MACE-MPA-0 (machine-learned potential) predicts that ZnPd2RuSc4 in R-3m has a cell volume per atom of 17.8 Å^3/atom. r2SCAN-L gives Co4VHf3 in P4/mmm a density of states within about 0.2 eV of the Fermi energy of 0.545 states/eV per atom, a near-EF spin polarization of 68.12 % and a maximum local spin moment of 1.210 Bohr magnetons. DFT (r2SCAN) predicts that Ti2CrAg in P4/mmm (on the lattice of Zr2CrAg) has a density of states within about 0.2 eV of the Fermi energy of 0.974 states/eV per atom, an elastic stiffness c11 of 119.1 GPa, an elastic stiffness c12 of 24.32 GPa, an elastic stiffness c13 of 22.77 GPa, an elastic stiffness c33 of 31.88 GPa and an elastic stiffness c44 of -3.27 GPa. hybrid DFT (HSE06) gives Hg3BeS2Se2 in R3m a calculated Eg^dir of 0.516 eV. DFT (r2SCAN) predicts that TaTi3P2 in I4mm has a density of 7.252 g cm⁻³, an average distance from each atom to its closest neighbor of 2.536 Å, an a of 3.595 Å, a unit-cell edge length c of 13.69 Å and an average Ta-site bond length (5 nearest neighbors) of 2.594 Å. DFT (r2SCAN) predicts that Al5Cu2Co2Rh in C2/m has a ΔHf of -0.41 eV atom⁻¹. DFT (r2SCAN) predicts that Pt9MnSc2 in I4/mmm (I4/mmm ordered phase, 56% dissimilar pairs) has a cell volume per atom of 15.5 Å^3/atom. PET-OMAD-S+D3(BJ) (machine-learned potential) predicts that VTaO5 in Pmc21 has a cell volume per atom of 14.8 Å^3/atom. Experimentally, VTaO5 (Pnma) has a volume of 16.19 Å³/atom (diffraction). DFT (r2SCAN) predicts that ordered Ge0.5Si0.5O2 in I41md ((001) plane strained biaxially by +3%) has a static dielectric constant of 22.6. optB88-vdW gives Pd2PtC2 in C2 a density of states within about 0.2 eV of the Fermi energy of 0.455 states/eV per atom. DFT (r2SCAN) predicts that GaMnZr2Hf3Sb2 in Amm2 (non-spin-polarized) has a cell volume per atom of 20.9 Å^3/atom. MACE-MPA-0 (machine-learned potential) predicts that ReCoIn in I4mm has a cell volume per atom of 14.9 Å^3/atom. GW (G₀W₀@HSE06) gives ordered LaYO2I1.5Br0.5 in I4mm (cell parameters taken from La2Bi2O4I3Br) a calculated Eg^dir of 5.643 eV. hybrid DFT (HSE06) gives NbSc2LiO6 in P21/c a ΔHf of -3.14 eV atom⁻¹. DFT (r2SCAN) gives Mn3Ru7 in P3m1 a density of states within about 0.2 eV of the Fermi energy of 0.966 states/eV per atom. MACE-MPA-0+D3(BJ) (machine-learned potential) predicts that CuNbO3 in P21/c (+2% biaxial strain in the (001) plane) has a cell volume per atom of 11.6 Å^3/atom. In experiments on unstrained CuNbO3 (C2/m), the volume is 13.54 Å³/atom (diffraction). DFT (r2SCAN) gives Pt7ZrCa2P3 in I-4m2 a calculated Eg of 0.00 eV. DFT (r2SCAN) gives rock salt YN in Fm-3m a cell volume per atom of 14.7 Å^3/atom. In experiments on it, the volume is 14.65 Å³/atom (diffraction). DFT-PBEsol gives NiPt6Os in P4/mmm a total magnetic moment per atom of 0.07 Bohr magnetons per atom. HSE12 gives Rh2SiAs in Pmc21 a cell volume per atom of 14.4 Å^3/atom. LAK gives AlB4N5 in I-4m2 (-0.5% biaxial strain in the (100) plane) a cell volume per atom of 6.7 Å^3/atom. DFT-PBEsol gives CoCu2I4 in Fmm2 ((001) plane strained biaxially by +0.75%) a cell volume per atom of 29.1 Å^3/atom. DSH gives KClF6 in R-3m ((11-20) plane strained biaxially by +0.8%) a calculated Eg of 7.06 eV. PET-OMAD-S (machine-learned potential) gives Sc3RuIr2Pb3 in P-62m a bulk modulus B0 of 122 GPa.